First-principles data

| Formula | Space group | Case | Functional | Remark | Mean atomic volume [Å³/atom] | measured |
|---|---|---|---|---|---|---|
| tetragonal TaZn2Si | P4/mmm | - | AM05 | - | 14.3 | - |
| hexagonal Ti2RhPtIn2 | P-6m2 | - | DFT (LDA) | - | 16.2 | - |
| orthorhombic ScHf4Ti | Amm2 | +1.2% biaxial strain parallel to (100) | DFT-r2SCAN | - | 22.0 | - |
| orthorhombic HgInF5 | Cmcm | - | DFT-r2SCAN | - | 14.4 | - |
| tetragonal La2ZnGa3Al4 | P-4m2 | - | PET-OMAD-S (machine-learned potential) | - | 19.6 | - |
| hexagonal Ta4Rh3 | P6/mmm | - | TPSS | - | 16.2 | - |
| tetragonal TiZn2Sn | P4/mmm | - | PET-OMAD-S (machine-learned potential) | - | 16.2 | - |
| rhombohedral GdGa3O6 | R3 | -1.2% strain applied along the [0001] axis | DFT-r2SCAN | - | 10.6 | - |
| trigonal CsKBaMnBr6 | P3m1 | - | DFT-PBEsol | - | 38.8 | - |
| tetragonal ZrIr2Ga | I4/mmm | - | DFT-r2SCAN | - | 15.8 | - |
| α-VIr | Cmmm | -0.5% strain applied along the [100] axis | SevenNet-l3i5 (machine-learned potential) | doubtful: it relaxed to a cell whose proportions differ from the given one's by over 8% | 13.9 | unstrained VIr (Cmmm): volume = 13.67 Å³/atom (diffraction) |
| Ca3Sr3As4P2 | P-62m | - | PET-OMAD-S (machine-learned potential) | - | 26.9 | - |
| tetragonal BaPbO3 | I4/mcm | - | rev-vdW-DF2 | - | 16.7 | BaPbO3 (C2/m): volume = 15.47 Å³/atom (diffraction) |
| hexagonal Zr3NiCu2Al3 | P-62m | - | MACE-MPA-0 (machine-learned potential) | - | 16.4 | - |
| HgZrF6 | R-3 | - | DFT-PBEsol | - | 18.8 | - |
| orthorhombic Hf2CuAl | Amm2 | - | r2SCAN+SOC | - | 17.9 | - |
| Rb2TaSCl5 | I4mm | - | PET-OMAD-S (machine-learned potential) | - | 27.8 | - |
| A15 V3Pt | Pm-3n | - | r2SCAN+SOC | - | 13.7 | volume = 13.89 Å³/atom (diffraction) |
| cubic Mg4Au4Al3Ga | P-43m | - | DFT-r2SCAN | - | 19.8 | - |
| tetragonal Zn2SnSiAs4 | I-4 | - | DFT-PBEsol | - | 23.1 | - |
| tetragonal SrCuSeF | P4/nmm | - | MS-B86bl | - | 18.7 | volume = 18.25 Å³/atom (diffraction) |
| ScTa5 | Cmmm | - | DFT-r2SCAN | - | 18.7 | - |
| tetragonal MgTiGa6 | P4/mmm | - | DFT-PBEsol | - | 16.2 | - |
| orthorhombic NiAl | Pmmn | - | PET-OMat-S (machine-learned potential) | - | 12.5 | NiAl (Pm-3m): volume = 11.96 Å³/atom (diffraction) |
| tetragonal MgZr3 | I4/mmm | - | DFT-r2SCAN | - | 22.5 | - |
| monoclinic Co2CuAl3 | C2/m | - | DFT-PBEsol | - | 11.8 | - |
| monoclinic Sc2InY2N5 | C2/m | - | DFT-PBEsol | - | 12.7 | - |
| trigonal RbCu3TeSe | P3m1 | - | DFT-r2SCAN | - | 29.4 | - |
| trigonal Sc2AlN3 | P-3m1 | -0.5% biaxial strain parallel to (0001) | SCAN | - | 10.3 | - |
| hexagonal YCo3B2 | P6/mmm | - | SevenNet-0 (machine-learned potential) | - | 11.0 | volume = 11.18 Å³/atom (diffraction) |
| NiPtAu2 | P2/m | - | DFT-HSE06 | - | 15.8 | - |
| tetragonal PbSiGe6 | I-4 | - | SCAN | - | 24.3 | - |